DFT results

At the GGA-PBEsol level, In4GaP3Sb2 in Cm shows a V/N of 27.5 Å³ per atom.
At the PET-OMat-S (machine-learned potential) level, NiAg3 in Pm-3m shows a longitudinal sound velocity v_l (polycrystalline) of 3.884 km/s, a polycrystalline transverse sound velocity of 1.779 km/s and a θ_D^el of 237.0 K.
At the LDA level, ordered Cd0.2Zn0.8Te in I-4m2 ((001) biaxial strain, ε = +1%) shows an elastic strain energy of 1.052 meV/atom and a mean in-plane normal stress in the tension-positive convention of 0.570 GPa.
According to PBE+D3(BJ), sodium bismuth sulfide in R-3m (at 4.5 GPa) has a V/N of 21.4 Å³ per atom.
At the GGA-PBEsol level, GdAuSb2 in P4/nmm shows a V/N of 23.5 Å³ per atom.
At the GGA-PBE level, TiCoNiSi6 in P3m1 (at 5 GPa) shows a volume change of -3.202 %.
At the r²SCAN level, ordered Hf0.5Ti0.5O2 in Pmmm shows a m_h* (harmonic average over directions) of 2.142 m₀.
At the AM05 level, In3P2As in Cm shows a theoretical minimum vertical band gap of 0.228 eV.
According to optB88-vdW, CaCuP in P63/mmc (+1% biaxial strain in the (0001) plane) has a DOS near E_F (about ±0.2 eV) of 0.116 states/eV per atom.
At the GGA-PBEsol level, CuAgAl in Pmmm shows a volumetric mass density of 6.281 g/cm3, an avg. NN distance r_NN of 2.572 Å, a lattice parameter a of 2.852 Å, a b of 4.263 Å, a unit-cell edge length c of 4.314 Å and a mean distance between the silver site and the 10 closest atoms of 2.631 Å.
According to PET-OMat-S (machine-learned potential), Sc5Al2N7 in C2/m has a bulk elastic modulus of 207 GPa.
At the PBE+U level, EuZnAs in P213 shows a theoretical gap between occupied and unoccupied bands at the sampled k-points (may overestimate the band gap, reported as 0 below 0.1 eV) of 0.00 eV.
At the MACE-MPA-0 (machine-learned potential) level, Fe2ZrSi2 in I4/mmm shows an enthalpy of formation of -0.65 eV/atom.
At the GGA-PBE level, ordered Ga0.5Al1.5O3 in R3 shows a theoretical minimum vertical band gap of 4.935 eV. When Ga0.5Al1.5O3 (alloy, R-3c) is measured, the band gap is 7.88 eV (film, XPS energy-loss onset).
At the GW (G0W0 from PBEsol) level, zirconium germanate in Cmmm shows a theoretical band gap of 3.09 eV.
At the MACE-MPA-0+D3(BJ) (machine-learned potential) level, rhombohedral antimony triselenide shows a minimum optical phonon frequency ω_min at the Γ point (imaginary modes negative) of 56.28 cm⁻¹.
At the EAM (force field) level, W3Co2Ni in P-3m1 shows a C44 of 26.09 GPa.
At the GGA-PBE level, MgTm2Fe2 in P4/mbm shows a lattice parameter a of 7.153 Å and a unit-cell edge length c of 3.961 Å.
According to PW91, Mg2CdZnTe4 in P3m1 has a CBM effective mass of 0.12 m₀.
At the GGA-PBE level, LuInN2 in P3m1 (remark: doubtful) shows a m_h* (harmonic average over directions) of 1.545 m₀.
According to LDA, TiTa2Nb3N6 in P3m1 (+1.6% biaxial strain in the (0001) plane) has a DOS near E_F (about ±0.4 eV) of 0.325 states/eV per atom.
According to GGA-PBE, TiVO4 in Cmmm (+4.5% strain applied along the [001] axis) has a longest center-to-vertex distance in the Ti coordination polyhedron of 1.989 Å and a strain averaged over the two transverse directions of -1.754 %.
At the r²SCAN level, GaAl4P4As in R3m shows a CBM effective mass of 0.33 m₀.
According to BLYP, P2O5 in Fdd2 has a theoretical band gap of 5.46 eV. In the lab, P2O5 (amorphous) shows an optical gap of 8.6 eV (UV absorption edge).
At the r2SCAN+rVV10 level, BaCaHf2O6 in I-42m (on the lattice of SrCaHf2O6) (remark: doubtful) shows a m_h* (harmonic average over directions) of 1.280 m₀.
At the GGA-PBE level, Ge3C in P3m1 shows a DOS near E_F (about ±0.2 eV) of 0.096 states/eV per atom.
According to LDA (VWN), L10 iron platinum has a net magnetization of 1.57 μB per atom. When it is measured, the net moment is 1.7 μB/atom.
According to PET-OMat-S (machine-learned potential), α-quartz silica ((11-20) biaxial strain, ε = +2%) has an elastic strain energy of 3.376 meV/atom and a mean in-plane normal stress in the tension-positive convention of 2.039 GPa.
According to GGA-PBEsol, Ga2AlPAs2 in I-4m2 has a C13 of 54.42 GPa, a C33 of 117.2 GPa and a C44 of 56.43 GPa.
At the LDA level, BiNbSe4 in P-6m2 shows a V/N of 23.8 Å³ per atom.
According to GW (G0W0 from PBE), rocksalt potassium hydride has a theoretical band gap of 6.11 eV.
According to GFN1-xTB (tight binding), GaAl2As3 in P3m1 ((0001)-plane biaxial strain: +2.4%, cell clamped out of plane) (remark: without LO-TO splitting) has a highest Γ-point phonon frequency of 331 cm⁻¹.